DFT results

Experiment gives unstrained PtFe (P4/mmm) a band gap of 0 eV (metallic, no gap). According to PBEsol, PtFe in Pm-3m (with the lattice vectors of NiFe) has a calculated band gap of 0.00 eV.
At the LDA level, ZrSi5N8 in I-4 shows a calculated band gap of 3.30 eV.
According to PBEsol, V4InC3 in P63/mmc has a calculated band gap of 0.00 eV.
At the PBEsol level, a freestanding sheet of ZnGeCl6 shows a calculated band gap of 2.66 eV.
According to r2SCAN0, LiCaGaAs2 in P3m1 ((0001)-plane biaxial strain: -3.6%, cell clamped out of plane) has a calculated band gap of 1.61 eV.
According to LAK, TiTaAl6 in Cmmm (+1.5% isotropic strain within the (010) plane) has a calculated band gap of 0.00 eV.
At the PBE level, Pt3Pd5Ge8 in Pm ((100)-plane biaxial strain: +1%, cell clamped out of plane) shows a calculated band gap of 0.00 eV.
According to HSE06@PBE, Tl2Ga2SeTe3 in Fmm2 (remark: doubtful: the k-points may have missed a band edge, or a crossing of bands) has a calculated band gap of 0.61 eV.
At the r²SCAN level, PbSi3C2Ge2 in P3m1 (at a pressure of 6 GPa) shows a calculated band gap of 0.00 eV.
Experiment gives unstrained ScNbO4 (monoclinic wolframite-type, P2/c) a band gap of 4.8 eV (powder, UV-vis diffuse reflectance). According to AM05, scandium orthoniobate in Cmmm (+3.6% [100]/[001] shear strain) has a calculated band gap of 1.95 eV.
According to GFN1-xTB (tight binding), TiSi3C4 in P3m1 (-3% strain applied along the [11-20] axis) has a calculated band gap of 0.47 eV.
In the lab, CdGeAs2 (I-42d) shows a band gap of 0.57 eV. According to HSE06, cadmium germanium diarsenide in Aem2 has a calculated band gap of 0.00 eV.
At the r²SCAN level, HgZnSeTe in R3m ((10-10)-plane biaxial strain: -3%, cell clamped out of plane) (remark: doubtful) shows a calculated band gap of 0.18 eV.
In experiments on ScN (rock salt, Fm-3m), the band gap is 1.2 eV (ARPES). According to HSE06, h-scandium(III) nitride has a calculated band gap of 1.45 eV.
At the HSE06@PBE level, a sheet of GeSb2SeTe3 (+1% biaxial strain in its plane) shows a calculated band gap of 0.45 eV.
In experiments on unstrained YTaO4 (phase not stated), the optical gap is 5.0 eV (luminescence excitation spectrum). At the r²SCAN level, yttrium orthotantalate in I-4m2 (+1.6% isotropic strain within the (001) plane) shows a calculated band gap of 2.89 eV.
In experiments on Si0.5Ge0.5 (alloy, amorphous), the optical gap is 1.45 eV (film, hydrogenated a-Si,Ge:H, about 50 at.% Ge, glow discharge, Tauc plot). At the HSE06@PBE level, zinc-blende SiGe in F-43m (+0.8% biaxial strain in the (001) plane) shows a calculated band gap of 0.94 eV.
At the PBEsol level, zirconium orthogermanate in P-4m2 shows a calculated band gap of 1.08 eV.
According to r²SCAN, Na6PBi in P-6m2 (+1.5% biaxial strain in the (0001) plane) has a calculated band gap of 0.37 eV.
According to PBEsol, K2O6BrCl in R3m (+2.4% strain applied along the [1-100] axis) has a calculated band gap of 4.32 eV.
According to r²SCAN, ZrMoSi2 in Pmm2 (with the lattice vectors of TiMoSi2) has a calculated band gap of 0.00 eV.
According to PBEsol, GaBAs2 in R3m (-1.5% isotropic strain within the (0001) plane) has a calculated band gap of 0.00 eV.
At the B3LYP level, Ge3Si in P-3m1 shows a calculated band gap of 1.35 eV.
According to PBE, Co2Fe3 in R-3m has a calculated band gap of 0.00 eV.